We ran DFT (r2SCAN) on orthorhombic MoNb3O8 in Cmmm, #65 (-1% biaxial strain in the (100) plane) and found that its calculated band gap is 0.00 eV.
When zinc-blende gallium monophosphide is calculated with AM05, the calculated band gap is 1.53 eV. In the lab, it shows a band gap of 2.27 eV (zincblende, 300 K).
We ran DFT (PBE) on alpha-elemental magnesium and found that its calculated band gap is 0.00 eV. When it is measured, the band gap is 0 eV (hex, a metal, no gap).
We ran DFT (PBE) on ZrS in P4/nmm (+2% biaxial strain in the (100) plane) and found that its calculated band gap is 0.00 eV. In experiments on unstrained ZrS (NaCl type, Fm-3m), the band gap is 0 eV (a metal, no gap).
We ran HSEsol on Y3GaP4 in Pm-3m (on the lattice of Y3InP4) and found that its calculated band gap is 0.00 eV.
We ran GW (G₀W₀@PBE) on HfZrO4 in P-4m2 (-0.5% uniaxial strain along [001]) and found that its calculated band gap is 5.79 eV.
When monoclinic O5TiW in C2, #5 (on the lattice of HfWO5) is calculated with hybrid DFT (HSE06), the calculated band gap is 2.98 eV.
When orthorhombic hafnium(IV) sulfide in Pca2_1, #29 is calculated with PBE0@PBE, the calculated band gap is 2.59 eV. When HfS2 (phase not stated) is measured, the band gap is 1.96 eV (single crystal, 298 K, indirect, E perpendicular to c, optical transmission).
We ran DFT (PBEsol) on orthorhombic AlBiGaInSb4 in Aem2, #39 and found that its calculated band gap is 0.00 eV.
When cubic copper(II) gallate in Fd-3m, #227 (on the lattice of CuRh2O4) is calculated with DFT (LDA), the calculated band gap is 0.00 eV. Experiment gives CuGa2O4 (amorphous) an optical gap of 3.59 eV (film, as-deposited by RF sputtering, not crystallized, Tauc plot).
When rhombohedral sodium metaniobate in R3m, #160 (+1.5% biaxial strain in the (0001) plane) is calculated with hybrid DFT (HSE06), the calculated band gap is 3.84 eV. When unstrained NaNbO3 (orthorhombic perovskite, Pbcm) is measured, the band gap is 3.45 eV.
We ran DFT (PBE) on trigonal N2NbV in P3m1, #156 and found that its calculated band gap is 0.00 eV.
We ran GLLB-SC on MgCd2SeTe2 in P3m1 (-2.4% uniaxial strain along [1-100]) and found that its calculated band gap is 1.82 eV.
When tetragonal Hf2O8SiTi in I-4m2, #119 (+2% biaxial strain in the (001) plane) is calculated with DFT (PBE), the calculated band gap is 3.89 eV.
When orthorhombic CsP2S6Tl in Imm2, #44 is calculated with GLLB-SC, the calculated band gap is 3.33 eV.
We ran BLYP on rock-salt boron monophosphide and found that its calculated band gap is 0.00 eV. Measurements on BP (F-43m) find a band gap of 2.0 eV (300 K).
When wurtzite magnesium monoxide in P6_3mc, #186 is calculated with HSE06@PBE, the calculated band gap is 5.07 eV. In experiments on MgO (cubic, Fm-3m), the band gap is 7.5 eV.
We ran LAK on orthorhombic Ga2InN7Sc2Y2 in Imm2, #44 and found that its calculated band gap is 1.71 eV.
We ran DFT (PBEsol) on tetragonal PtYZn in I4mm, #107 (+0.75% shear strain between [001] and [100]) and found that its calculated band gap is 0.00 eV.
We ran DFT (PBE) on hexagonal Co2CuRu in P-6m2, #187 and found that its calculated band gap is 0.00 eV.
We ran GW (G₀W₀@PBE) on InAlO3 in R3c and found that its calculated band gap is 4.10 eV.
We ran HSE06@PBE on rhombohedral ordered LiTa0.5Nb0.5O3 in R3, #146 (-2% uniaxial strain along [0001]) and found that its calculated band gap is 5.50 eV.
We ran revTPSS on tetragonal Rh2Si2Y in I4/mmm, #139 (at 4 GPa) and found that its calculated band gap is 0.00 eV.
We ran DFT (PBE) on trigonal ordered W0.5Mo0.5N in P3m1, #156 (+0.75% uniaxial strain along [0001]) and found that its calculated band gap is 0.00 eV.